First-principles data

Compound; Symmetry; System; Functional; Result; measured
gallium orthotantalate (GaTaO4); P21; -; r2SCAN+rVV10; "ρ 8.53 g/cc; ΔE vs. competing phases 66 meV/atom; E_coh 6.48 eV atom⁻¹"; -
Bi3Cl2FTe3; P31m; -; r2SCAN+rVV10; "ρ 6.32 g/cc; ΔE vs. competing phases 55 meV/atom; E_coh 2.94 eV atom⁻¹"; -
lithium boronitride (Li3BN2); I41/amd; -; r2SCAN meta-GGA; average volume per atom 9.2 Å³ per atom; Li3BN2 (P42/mnm): volume 9.45 Å³/atom (diffraction)
rocksalt potassium hydride; -; -; DFT (PBE); heat of formation -0.20 eV atom⁻¹; formation enthalpy -57.74 kJ/mol (powder, 298.15 K, National Bureau of Standards evaluation of thermochemical measurements)
sodium nickel oxide (Na4NiO4); P42/nmc; -; r2SCAN meta-GGA; average volume per atom 15.3 Å³ per atom; -
PbLaO2Cl; Cmcm; -; r2SCANh; heat of formation -2.57 eV atom⁻¹; -
thallium bismuth copper oxide (Tl2Bi2CuO5); P4; -; r2SCAN+rVV10; magnetic moment per atom 0.00 μ_B/atom; -
CsFeF4; P4/mmm; -; r2SCAN+U; "ρ 4.33 g/cc; ΔE vs. competing phases -22 meV/atom"; -
As2F7Mn2Y3; P4mm; -; r2SCAN+U; "ρ 4.21 g/cc; ΔE vs. competing phases 123 meV/atom"; -
TlBS3; P21/c; -; HSE06 hybrid DFT; calculated band gap 2.58 eV; -
ordered K0.5Li0.5LaO2; Pmc21; -; r2SCAN+rVV10; magnetic moment per atom 0.00 μ_B/atom; -
barium metaborate (BaB2O4); Aea2; -; HSE06 hybrid DFT; calculated band gap 6.48 eV; BaB2O4 (β, R3c): band gap 6.2 eV (single crystal, 298 K, direct)
Br3K3Mg4Se4; Cmc21; -; r2SCANh; calculated band gap 3.51 eV; -
Heusler Ru2TiAl; Fm-3m; -; linear response in PBEsol; EPC constant λ 0.49; -
intermetallic Rb3Pd8Tl4; R-3m; no spin; r2SCAN meta-GGA; average volume per atom 31.6 Å³ per atom; -
Cl2I2Th; C2/m; -; HSE06 hybrid DFT; calculated minimum direct energy gap 3.74 eV; -
Al2As4CdSi; I-42m; -; r2SCAN+rVV10; average volume per atom 23.1 Å³ per atom; -
F6Ge2Mg; P21/c; -; HSE06 hybrid DFT; calculated band gap 6.01 eV; -
TiOsP; Pnma; -; r2SCAN meta-GGA; magnetic moment per atom 0.00 μ_B/atom; -
intermetallic FeNi; P4/nmm; -; r2SCAN meta-GGA; average volume per atom 11.3 Å³ per atom; FeNi (P4/mmm): volume 11.49 Å³/atom (diffraction)
manganese nickel copper silicide (Mn4Ni3Cu3Si2); Amm2; -; r2SCAN meta-GGA; magnetic moment per atom 0.00 μ_B/atom; -
cesium titanium fluoride (CsTi2F9); P4/mmm; -; r2SCAN meta-GGA; magnetic moment per atom 0.00 μ_B/atom; -
barium metaniobate (BaNb2O6); Amm2; -; r2SCAN meta-GGA; magnetic moment per atom 0.00 μ_B/atom; -
potassium platinum arsenide (K2PtAs2); Cmcm; -; r2SCAN meta-GGA; "ρ 4.65 g/cc; ΔE vs. competing phases 0 meV/atom; E_coh 3.25 eV atom⁻¹"; -